Simulation summary

delafossite copper indium oxide, Mg-on-Cu substitution, 1/7 substitution; DFT-PBE; lattice constant a 3.368 Å; lattice constant c 17.70 Å; mean distance from the doped site to its 2 nearest neighbours 1.906 Å; change in volume per atom 1.553 %
tetragonal Cu2CdO4 (#141); DFT (LDA); lattice constant a 5.429 Å; lattice constant c 11.01 Å
tetragonal lead tungstate; DFT-PBE; lattice constant a 5.538 Å; lattice constant c 12.27 Å; density 8.031 g/cm³; mean distance to the nearest neighbour 1.942 Å; mean distance from W to its 4 nearest neighbours 1.800 Å; vs lab value: a = 5.5, c = 12.12 Å (diffraction), density = 8.46 g/cm³ (given as specific gravity)
orthorhombic molybdenum diphosphide (MoP2) (#36); DFT-PBEsol; lattice constant a 3.125 Å; lattice constant b 11.15 Å; lattice constant c 4.957 Å; density 6.071 g/cm³; mean distance to the nearest neighbour 2.267 Å; shortest distance between two atoms 2.166 Å; vs lab value: a = 3.13, b = 11.12 Å (single crystal, single-crystal X-ray diffraction, on the paper's own axes)
InAl2N3 (Cmc21); DFT-r2SCAN; lattice constant a 3.229 Å; lattice constant b 17.18 Å; lattice constant c 5.152 Å
rhombohedral Ga2GeSe (#160), Cd-on-Ga substitution (next to 3 Ge and 1 Se), 1/32 substitution; PBE+D3(BJ); lattice constant a 4.122 Å; lattice constant c 19.84 Å; mean distance from the doped site to its 4 nearest neighbours 2.593 Å; change in volume per atom 0.690 %
trigonal Ru2Ir5Co5 (#156), Pt-on-Ir substitution (site 1 of 5), with 6.67% platinum; DFT-PBEsol; lattice constant a 2.657 Å; lattice constant c 24.81 Å; mean distance from the doped site to its 12 nearest neighbours 2.628 Å; change in volume per atom 0.376 %
hexagonal Nb3CN2 (#187); DFT-r2SCAN; lattice constant a 2.987 Å; lattice constant c 8.594 Å
cubic ScLiSn (#216), Zn-on-Li substitution, 1/8 substitution; DFT-PBE; lattice constant a 6.331 Å; mean distance from the doped site to its 8 nearest neighbours 2.775 Å; change in volume per atom 0.138 %
Cs2MnTe2 (C2/c), Rb substituting for Cs, 1 in 12; DFT-r2SCAN; lattice constant a 10.72 Å; lattice constant b 15.36 Å; lattice constant c 7.151 Å; mean distance from the doped site to its 10 nearest neighbours 3.995 Å; change in volume per atom -0.775 %
Hf2ZrC3 (P-3m1); DFT-PBEsol; lattice constant a 3.272 Å; lattice constant c 8.014 Å; density 10.82 g/cm³; mean distance to the nearest neighbour 2.309 Å; shortest distance between two atoms 2.305 Å
rhombohedral GaAl3Sb4 (#160); DFT-PBEsol; lattice constant a 4.354 Å; lattice constant c 42.63 Å; density 4.540 g/cm³; mean distance to the nearest neighbour 2.662 Å; shortest distance between two atoms 2.650 Å
trigonal ZrTiS2Se2 (#156), As-on-Se substitution (next to 3 Zr), biaxial ε∥ = -3% on (0001), 12.5% As; PBE+D3(BJ); lattice constant a 3.456 Å; lattice constant c 11.64 Å; mean distance from the doped site to its 3 nearest neighbours 2.726 Å; change in volume per atom -1.066 %
tetragonal Sr2NiTeO6 (#87), K-on-Sr substitution, 1/10 substitution; DFT-r2SCAN (remark: not the ground state); lattice constant a 5.554 Å; lattice constant c 7.978 Å; mean distance from the doped site to its 8 nearest neighbours 2.782 Å; change in volume per atom -0.522 %
trigonal yttrium scandate (YScO3) (#156); DFT-PBE; lattice constant a 3.540 Å; lattice constant c 5.797 Å; density 4.801 g/cm³; mean distance to the nearest neighbour 2.168 Å; shortest distance between two atoms 2.071 Å; vs lab value: YScO3 (perovskite, Pnma): density = 4.931 g/cm³ (from unit-cell volume)
orthorhombic AuIn2Sn2 (#41), Zn-on-Au substitution, with 16.7% zinc; DFT-PBEsol; lattice constant a 6.387 Å; lattice constant b 6.472 Å; lattice constant c 11.81 Å; mean distance from the doped site to its 8 nearest neighbours 2.838 Å; change in volume per atom -0.023 %